First-principles data

low-density amorphous InGaZnO$_4$ (5.53 g/cm³), O atom (neighbours Ga at 1.83 Å (which has 4 O), Zn at 2.05 Å (5 O), Zn at 2.20 Å (5 O), In at 2.27 Å (6 O); 3.55 Å from the defect) at an O vacancy (charge +2; the missing O was bonded to 1 In, 2 Ga and 1 Zn; nearest metals In at 2.4 Å, Ga at 2.5 Å, Zn at 2.5 Å, Ga at 2.7 Å and Ga at 3.3 Å) | r²SCAN (remark: such values missed their lab check; a learned potential made the glass) | quadrupole coupling C_Q of ¹⁷O -3.60 MHz | field-gradient asymmetry η 0.33
ferroelectric orthorhombic HfO$_2$, tantalum at the hafnium position (Ta$_{Hf}$), μ$_i$ = μ$_i$(pure element) for every species | r2SCAN with HSE06 band edges (remark: not checked against measurements) | formation energy with Fermi level in mid gap 1.92 eV | most stable charge with Fermi level in mid gap 1 e
gas-phase reaction HfI4 + Si(OCH3)(OSiH3)3 → Hf(CH3O)I3 + SiI(OSiH3)3, second reactant: a molecular model of a methoxy group; surface modeled: silica | CCSD(T)//ωB97X-D3(BJ) (remark: not checked against measurements) | reaction enthalpy at 298 K 18.4 kJ/mol
amorphous In-Zn oxide (In:Zn = 1:3), O atom (neighbours Zn at 1.95 Å (which has 4 O), Zn at 2.00 Å (4 O), Zn at 2.02 Å (4 O), Zn at 2.12 Å (3 O); 3.7 Å from the defect) at an O vacancy (charge 0; the missing O was bonded to 2 In and 2 Zn; nearest metals In at 1.4 Å, Zn at 2.1 Å, In at 2.7 Å, Zn at 3.2 Å and Zn at 3.3 Å), 1 eV broadening, energy scale calibrated to ZnO's measured peak | r2SCAN with half a core hole (remark: such values missed their lab check; a learned potential made the glass; includes a lasting rearrangement of the glass) | onset of the O K-edge absorption (where the cross-section reaches 0.25 Mb) 531.55 eV | centroid of the O K-edge absorption (over 528 to 548 eV) 538.33 eV | peak energy of the O K-edge absorption (1st of 2 peaks) 535.2 eV | peak energy of the O K-edge absorption (2nd of 2 peaks) 536.8 eV
gaseous MoF2(NH2), name: amidodifluoromolybdenum | binary-encounter-Bethe (BEB) theory on Hartree-Fock orbitals with an ωB97M-V threshold (remark: not checked against measurements; Hartree-Fock's electronic state may differ from DFT's) | peak total electron-impact ionization cross section 8.54 Å² | electron energy at the peak of the ionization cross section 97 eV
an isolated pair of neutral F and Mn atoms, lowest electronic state found | scalar-relativistic r2SCAN | energy of the next electron configuration found above the lowest (0.7 Å apart) 0.08 eV | energy of the next electron configuration found above the lowest (0.8 Å apart) 0.17 eV | energy of the next electron configuration found above the lowest (0.9 Å apart) 0.42 eV | energy of the next electron configuration found above the lowest (1 Å apart) 0.02 eV | energy of the next electron configuration found above the lowest (1.1 Å apart) 0.23 eV | energy of the next electron configuration found above the lowest (1.2 Å apart) 0.26 eV
bare Ru(0001), reaction Hf(MeCp)2Me(OMe) → C14H19HfO* + H* (by C-H scission; Hf(MeCp)2Me(OMe) = methoxo(methyl)bis(methylcyclopentadienyl)hafnium) at a full inhibitor layer of bis(dimethylamino)dimethylsilane (bound by SiMe2(NMe2)2 → SiC6H17N2* + ½ H2; 1.9 per nm²), 1.57 nm² cell, gas at 10 Pa | transition-state theory on rev-vdW-DF2//r2SCAN+rVV10 (remark: not checked against measurements; assumes that the H is carried off; the inhibitors move aside, over an unknown barrier; with estimated vibrations) | log10 of the net rate per site in s⁻¹, ignoring competing reactions (150 °C) -15.6 | log10 of the net rate per site in s⁻¹, ignoring competing reactions (250 °C) -13.5 | log10 of the net rate per site in s⁻¹, ignoring competing reactions (350 °C) -12.0
AlN in the flat-layer P6_3/mmc-type hexagonal structure (planarity imposed), 33.3% of cation sites occupied by Sc, in-plane lattice fixed to that of wurtzite (0001) at +1% biaxial strain, one Al$_{32}$Sc$_{16}$N$_{48}$ special quasirandom structure | r²SCAN (remark: not checked against measurements) | energy relative to the wurtzite film 178.9 meV per formula unit
SiC [F-43m], Te on Si's site at the antiphase boundary on (110), after sliding sideways from the ideal structure, charge 0 | r²SCAN (remark: not checked against measurements; the reference site may not be converged; the charge may not stay on the guest) | segregation energy (on the site nearest the fault plane, negative if bound) -1.220 eV
the aqueous equilibrium [Al(HSO4)(H2O)5]²⁺ ⇌ [Al(SO4)(H2O)5]⁺ + H⁺, ligand, in any protonation state: sulfate | ωB97M-V/SMD//B3LYP-D4 with 12 explicit outer waters (remark: this method missed its lab check; the method's mean absolute error on like measurements is 1.6 log units; a species often fell apart among outer waters) | pKa at 25 °C -3.4 | standard Gibbs energy of reaction at 25 °C -19.2 kJ/mol
alpha-quartz SiO$_2$ [P3$_2$21, No. 154], pair made of fluorine at the oxygen position and an interstitial hydrogen atom (F$_{O}$–H$_{i}$), charge +1, spin 1/2, about C1 symmetry, nucleus: O with 2 Si at 1.57 to 1.62 Å, 2.25 Å from the atom with the most spin | PBEsol on HSE06 geometries (remark: this charge is never the stable one) | isotropic ¹⁷O hyperfine coupling a -45.6 MHz | axial ¹⁷O hyperfine coupling b (A∥ = a + 2b) -10.4 MHz | quadrupole coupling eQVzz/h of ¹⁷O -5.47 MHz | net spin on the atom (in its Voronoi cell) 0.061 electrons
Zn and Si co-doped wurtzite AlN (8.33% and 8.33% of cation sites, respectively), film orientation (0001), -3% biaxial strain, single quasi-random Al$_{40}$Zn$_4$Si$_4$N$_{48}$ supercell, lowest unconstrained path located for switching 48 formula units | r2SCAN+rVV10 | volume per cation site (at the transition state) 20.29 Å³ | c/a ratio (at the transition state) 1.723 | calculated band gap (at the transition state) 3.71 eV
hexagonal Pd$_2$Si [P$\bar{6}$2m, No. 189] | rev-vdW-DF2 | volume 14.2 Å³ per atom [lab value: volume = 13.94 Å³/atom (diffraction)]
organosilicate glass (SiCOH) with one methyl group to each Si (modelled as Si22C22O33H66), reaction Si-CH3 + HF → Si-F + CH4 of one molecule with one Si-CH3 bond, at one 1.84 Å bond picked as typical, with the attacked Si bonded to 3 O and 1 C, and the leaving C to 3 H and 1 Si at angles of 110°, 111° and 112° to the bond, with the molecule beside it, before it reacts | r2SCAN+rVV10 (remark: the glass is a bond-switching model) | distance from the attacked Si to the leaving C 1.84 Å | distance from the attacked Si to the molecule's F 4.05 Å | distance from the molecule's F to the transferred H 0.96 Å | distance from the leaving C to the transferred H 4.55 Å
wurtzite AlN alloyed with In at 16.7% of cation sites, with In filling contiguous (0001) planes in turn, unstrained Al$_{40}$In$_8$N$_{48}$ supercell | LDA (remark: the same calculation in r2SCAN+rVV10 missed its lab check) | electromechanical coupling kt² 5.8 %
gaseous Cu(acac)(NCMe), name: (acetonitrile)(acetylacetonato)copper | PBE0-D3(BJ)//ωB97X-D3(BJ) (remark: not checked against measurements; the ion is at best metastable; a dipole-bound anion wouldn't show in this basis) | adiabatic electron affinity 0.02 eV
gas-phase ligand exchange Cu(acac)2 + AlCl3 → Cu(acac)Cl + Al(acac)Cl2, acac: acetylacetonate | collision theory for hard spheres 5 Å across (remark: not checked against measurements; no saddle was found, and the real rate may be far lower; one step's saddle wasn't found in DFT) | log10 of an upper bound on the rate constant in cm³ molecule⁻¹ s⁻¹ (100 °C, high-pressure limit) -9.6 | log10 of an upper bound on the rate constant in cm³ molecule⁻¹ s⁻¹ (200 °C, high-pressure limit) -9.6 | log10 of an upper bound on the rate constant in cm³ molecule⁻¹ s⁻¹ (300 °C, high-pressure limit) -9.5 | log10 of an upper bound on the rate constant in cm³ molecule⁻¹ s⁻¹ (400 °C, high-pressure limit) -9.5
isolated Mo adatom on Mo(110) with 0.25 ML of Sn substituted into the surface layer | transition-state theory on PBEsol with r2SCAN+rVV10's prefactor (remark: not checked against measurements; the added element's arrangement is assumed; the prefactor is assumed, and may be tenfold off) | rate per path of exchange with a surface atom (25 °C) 1.1e-23 s⁻¹ | rate per path of exchange with a surface atom (100 °C) 1.5e-16 s⁻¹ | rate per path of exchange with a surface atom (250 °C) 2.1e-08 s⁻¹ | rate per path of exchange with a surface atom (400 °C) 0.00070 s⁻¹
gas-phase reaction WCl5 + Si(OH)(OSiH3)3 → W(OH)Cl4 + SiCl(OSiH3)3, second reactant: a molecular model of a lone silanol; surface modeled: silica | PBE0-D3(BJ)//ωB97X-D3(BJ) (remark: not checked against measurements; strong spin-orbit coupling is left out) | reaction enthalpy at 298 K -0.3 kJ/mol
clean (100) surface of TiN, reaction CHO2* → H* + CO2 at a full inhibitor layer of HCOOH (bound by HCOOH → CHO2* + ½ H2; 5.6 per nm²), 1.78 nm² periodic slab model | r2SCAN+rVV10 (remark: this method missed its lab check on layers' densities and losses; a higher saddle may lie on the way) | activation barrier 2.19 eV
InP (F-43m) with Mg replacing 1.56% of the In atoms (3.1×10²⁰ cm⁻³), periodic doping, neutral charge state, lattice vectors held at pristine r2SCAN+rVV10 values, SOC off | TASK on r2SCAN geometries (remark: not checked against measurements) | shift of the valence band edge on doping (aligned at the host's cores) 0.023 eV | spectral weight kept by the valence band edge 99 % | share of the valence band edge on Mg 0.1 % | shift of the conduction band edge on doping (aligned at the host's cores) 0.040 eV | spectral weight kept by the conduction band edge 98 % | share of the conduction band edge on Mg 0.1 %
the gas-phase dissociation BMeF → BF + CH3 | ωB97M-V//ωB97X-D3(BJ) (remark: not checked against measurements) | bond dissociation energy at 0 K 2.05 eV
wurtzite AlN containing 8.33 at.% scandium relative to total cations, (0001) layer biaxially strained by -2%, one Al$_{44}$Sc$_4$N$_{48}$ quasirandom cell, no configurational averaging | PBEsol (remark: the same calculation in r2SCAN+rVV10 missed its lab check) | optical permittivity perpendicular to c 4.73 | optical permittivity along c 4.99
Ruddlesden–Popper (RP) compound Sr$_2$TiO$_4$, (001) film at +3% biaxial strain, space group Fmm2 | r2SCAN+rVV10 (remark: not checked against measurements; functionals give different space groups) | calculated band gap 2.46 eV